## B20 RuGe (P2₁3)
r²SCAN+rVV10 results
calculated minimum direct energy gap: 0.293 eV
experiment: band gap = 0.15 eV (B20 cubic, ceramic, electrical resistivity)

## CaMg₅GaSn (C2/c)
r²SCAN results
formation energy from the elements: -0.23 eV per atom

## AlCoNiCu (Pmmm)
HSEsol results
remark: doubtful
bulk modulus B: 156 GPa

## Li₂TeCl₆ (P3̄1m), P3̄1m-type order, 33% pairs of dissimilar atoms
r²SCAN results
remark: doubtful: it includes the strain energy of another functional's geometry
formation energy from the elements: -0.91 eV per atom

## CdLa₅S₈ (I4̄)
r²SCAN+SOC results
calculated band-gap energy: 0.00 eV

## Ag₂S (Cmcm)
r²SCAN results
remark: doubtful
harmonic mean of the directional hole effective masses: 0.558 m_0
experiment: Ag2S (α, acanthite, P21/c): hole mass = 1.096 m_e (polycrystal)

## AuAg₆ (R3̄m), at 5 GPa
r²SCAN results
dilatation ΔV/V: -4.056 %

## PdCu₂Cd₂ (R3̄m)
PET-OMat-S (machine-learned potential) results
minimum optical phonon frequency ω_min at the Γ point (imaginary modes negative): 82.10 cm^-1

## Yb₂CN₂Cl₂ (C2/m)
HSE06+BSE results
binding energy E_bind of the lowest momentum-direct exciton: 1.845 eV
refractive index at 589 nm including excitonic effects: 1.971

## 1T-MoS2 (P-3m1), at 1 GPa
rev-vdW-DF2 results
volume: 17.2 Å3/atom
experiment: MoS2 (R3m) at ambient pressure: volume = 17.68 Å³/atom (diffraction)

## Ga₂B₂N₃P (R3m)
r²SCAN results
unit-cell parameter a: 3.064 Å
c: 30.18 Å
density ρ: 4.752 g cm⁻³
mean nearest-neighbor separation: 1.724 Å

## Cu2Co2TeO6 (C2/m)
GGA-PBEsol results
formation energy from the elements: -0.64 eV per atom

## RaCrS2 (P4/nmm)
r²SCAN results
calculated band-gap energy: 0.00 eV

## Mg₂Zn₂SSe₃ (R3m), using the Cd₂Zn₂SSe₃ cell parameters
optB88-vdW results
calculated minimum direct energy gap: 1.593 eV

## TaPt₆Ge (P4/mmm)
TM results
volume: 15.2 Å3/atom

## BaSrFe₄O₈ (P3̄1m)
GGA-PBEsol results
remark: not the ground state
formation energy from the elements: -1.69 eV per atom

## greenockite (CdS), -1% (101̄0) biaxial strain
GGA-PBEsol results
harmonic mean of the directional hole effective masses: 0.329 m_0
strain energy per atom: 1.436 meV atom⁻¹
mean in-plane normal stress in the tension-positive convention: -0.796 GPa
experiment: unstrained CdS (wurtzite, P63mc): hole mass = 0.8 m_e

## In₂GaP₃ (Immm)
LDA results
mean density of states in a window of roughly ±0.2 eV centred on E_F: 0.554 states/eV per atom

## CaEuFe₄Si₄ (Cmmm), -2% (010) biaxial strain
SCAN+rVV10 results
remark: doubtful: the average over energy may be far from the value at the Fermi level itself, and can even change the other way
mean density of states in a window of roughly ±0.2 eV centred on E_F: 0.915 states/eV per atom

## CoGe (F-43m)
GGA-PBEsol results
volume: 17.5 Å3/atom

## TiPt2Se3Te3 (P31m), +2.4% biaxial strain in the (0001) plane
HSE06+D3(BJ) results
mean density of states in a window of roughly ±0.2 eV centred on E_F: 0.087 states/eV per atom

## Hf₂Zr₂TiSe₁₀ (R3m)
r²SCAN results
formation energy from the elements: -1.12 eV per atom

## ReTiSe4 (Cmmm)
LDA results
mean density of states in a window of roughly ±0.2 eV centred on E_F: 0.893 states/eV per atom

## La2YBiO4Te2 (Amm2), -2% uniaxial strain along [010]
r²SCAN results
unit-cell parameter a: 5.755 Å
b-axis lattice constant: 5.612 Å
c: 12.93 Å
density ρ: 7.118 g cm⁻³
mean nearest-neighbor separation: 2.529 Å
shortest center-to-vertex distance in the O coordination polyhedron: 2.258 Å

## hcp Co (P63/mmc)
MEAM (force field) results
Hill shear modulus: 84.38 GPa
modulus of elasticity (Hill average): 221.3 GPa
c11: 323.0 GPa
c12: 140.4 GPa
c13: 122.8 GPa
c33: 339.3 GPa
experiment: shear modulus = 76.8 GPa (single crystal, Voigt-Reuss average of measured single-crystal constants), Young's modulus = 211 GPa (in tension), C11 = 307 GPa (hcp, 298 K), C12 = 165 GPa (hcp), C13 = 103 GPa (hexagonal, single crystal, 298 K, adiabatic), C33 = 358.1 GPa (hcp, single crystal, 298 K, adiabatic)

## Zn2GePbP4 (I-4)
r²SCAN results
unit-cell parameter a: 5.585 Å
c: 11.18 Å
density ρ: 5.089 g cm⁻³
mean nearest-neighbor separation: 2.385 Å

## MgCdSSe (R3m), [0001] axis strained uniaxially by +1.5%
MACE-MPA-0 (machine-learned potential) results
volume: 26.9 Å3/atom

## InSeS (P21/c)
r²SCAN results
formation energy from the elements: -0.53 eV per atom

## In₃P₂As (I4̄m2)
AM05 results
calculated minimum direct energy gap: 0.214 eV

## gamma-SeO₂, +1.8% shear, axes [001] and [100]
r²SCAN+D3(BJ) results
harmonic mean of the directional hole effective masses: 2.713 m_0
strain energy per atom: 0.184 meV atom⁻¹
shearing stress (τ): 0.199 GPa

## PtAuAg₂ (R3̄m), [0001] axis strained uniaxially by +1.2%
r²SCAN results
mean density of states in a window of roughly ±0.2 eV centred on E_F: 0.330 states/eV per atom
avg. Fermi velocity v_F: 10.07 10⁵ m/s
tension-positive uniaxial stress: 1.692 GPa

## Nb₂CoZn (P4/mmm)
r²SCAN results
density ρ: 8.662 g cm⁻³
mean nearest-neighbor separation: 2.677 Å
unit-cell parameter a: 2.789 Å
c: 7.643 Å
average Nb-site bond length (14 nearest neighbors): 2.900 Å